First-principles data

crystal; space group; case; method; result; lab value
hexagonal WO3; P6/mmm; Te substituting for W, 1 in 6; DFT (LDA); "theoretical widest gap near the Fermi level 0.596 eV; theoretical gap between filled and empty levels 0.596 eV"; WO3 (hexagonal, P6/mmm): band gap = 2.74 eV (nanostructure, UV-vis diffuse reflectance)
monoclinic Sn7Ge3Si4; No. 8; Bi(Sn) defect (site 3 of 7), 1 in 21; MS0; density of states within about 0.4 eV of the Fermi level 0.195 states/eV per atom; -
hexagonal Ta2Co3Si; No. 194; Ga(Si) defect, 1 in 6; PET-OMat-S (machine-learned potential); substitution energy 1.29 eV; -
Ca2AlTaO6; P21/c; (010) surface, 10.8 Å film; DFT-HSE06; electron affinity 1.93 eV; -